Simulation summary

r²SCAN predicts that intermetallic NaInSn (F-43m, no. 216) has a volume of 28 Å³/atom.
r²SCAN predicts that intermetallic LiAgBe4 (F-43m, no. 216) has a volume of 10 Å³/atom.
r²SCAN+rVV10 predicts that BaCO3·H2O (P2_1/m, no. 11) has a volume of 12 Å³/atom.
r²SCAN gives K2RuSe2 (Immm) a volume of 28 Å³/atom.
r²SCAN predicts that BaFeCoAs2 (barium iron cobalt arsenide) (I-4m2, no. 119) has a volume of 21 Å³/atom.
r²SCAN predicts that intermetallic NbNiIr (Ama2, no. 40) has a volume of 14 Å³/atom.
r²SCAN gives ZnAl2GeN4 (Cmc2_1, no. 36) a volume of 11 Å³/atom.
GGA-PBE gives Mg5AsN2I (P4/mmm) a volume of 18 Å³/atom.
r²SCAN+rVV10 predicts that Li5NS (I4_1md, no. 109) has a volume of 11 Å³/atom.
r²SCAN+U predicts that LiNiF4 (lithium nickel fluoride) (I4_1md, no. 109) has a volume of 10 Å³/atom.
In experiments on NbSe2Br2 (P-1), the volume is 26.08 Å³/atom (diffraction). r²SCAN+D4 gives NbSe2Br2 (P-1, no. 2) a volume of 27 Å³/atom.
GGA-PBE gives Fe2MoO6 (iron molybdenum oxide) (I4_122, no. 98) a volume of 39 Å³/atom.
r²SCAN predicts that Sc7Cu2Te2 (scandium copper telluride) (Imm2, no. 44) has a volume of 22 Å³/atom.
In experiments on TiO2 (P42/mnm), the volume is 10.41 Å³/atom (diffraction). r²SCAN+U gives columbite TiO2 (non-spin-polarized) a volume of 10 Å³/atom.
GGA-PBE gives Na3Gd3Se2S4 (P-3m1, no. 164) a volume of 25 Å³/atom.
r²SCAN+rVV10 gives Lu3InSe6 (lutetium indium selenide) (Pm, no. 6) a volume of 24 Å³/atom.